formula, space group, functional, formation energy [eV atom⁻¹], lab value
orthorhombic Co2RuV, Cmcm, r2SCAN meta-GGA, -0.07, -
tetragonal In2Rb2Ru8Sn5Ta3, P4/mmm, r²SCAN+rVV10, -0.31, -
tetragonal AuRhSn4, P4/mmm, r2SCAN meta-GGA, -0.23, -
tetragonal NbRe4Ta3W2, I4/mmm, r2SCAN meta-GGA, -0.35, -
triclinic O40PoSr16W7, P1, r²SCANh, -2.83, -
orthorhombic AlGaK2Se3Te, Cmmm, HSE06 hybrid DFT, -1.08, -
trigonal F3K2O3Tc, P3m1, r²SCAN+rVV10, -2.36, -
tetragonal Au4Ru3V9, P4mm, r2SCAN meta-GGA, -0.19, -
K2Pb2Te3, C2/c, r²SCAN+rVV10, -0.78, -
Pd5Se4, C2/m, r2SCAN meta-GGA, -0.23, -
orthorhombic Cs2MnSe2, Ibam, r²SCAN+rVV10, -1.32, -
monoclinic AsS3Sb, P2_1/c, r²SCAN+rVV10, -0.23, -
orthorhombic Bi2In3S7, Cmc2_1, r²SCAN+rVV10, -0.52, -
cubic AuK, Pm-3m, r²SCAN+rVV10, -0.26, -
orthorhombic Hf6MnOs5, Immm, r2SCAN meta-GGA, -0.66, -
hexagonal CrGe2, P6_222, r2SCAN meta-GGA, 0.18, -
monoclinic AlCs2GaO8Ti2, P2_1, r2SCAN meta-GGA, -2.85, -
monoclinic Ba2SnTe4, P2_1, r²SCAN+rVV10, -1.28, -
Rh3In5AlTe, Fmm2, DFT (PBEsol), -0.41, -
monoclinic Al2Si2Te7, C2, r2SCAN meta-GGA, -0.28, -
CaGeO3 wollastonite, -, r2SCAN meta-GGA, -2.52, "formation enthalpy = -1280 kJ/mol, or -2.66 eV/atom (298 K, thermochemical tables)"
trigonal Cu2GaO4Sc, P-3m1, HSE06 hybrid DFT, -1.95, -
tetragonal NbO8ScSi2, I-4m2, r2SCAN meta-GGA, -3.15, -
ZnGaAsTe, Pmn21, r²SCAN+rVV10, -0.45, -
hexagonal Bi3C7K, P6/m, r²SCAN+rVV10, -0.04, -
tetragonal I7In2Na2RbTl2, I4/mmm, r2SCAN meta-GGA, -1.01, -
monoclinic Al12N18TlY5, Cm, r²SCANh, -1.51, -
triclinic O48SbW12Y11, P1, r²SCAN+U, -2.81, -
orthorhombic BaHfS3, Pnma, r2SCAN meta-GGA, -2.14, -
orthorhombic AtGdS, Pmmn, r²SCAN+rVV10, -1.91, -
hexagonal Al8LaTh3, P6/mmm, r2SCAN meta-GGA, -0.50, -
La6YBiO12, R-3, r²SCAN+rVV10, -3.43, -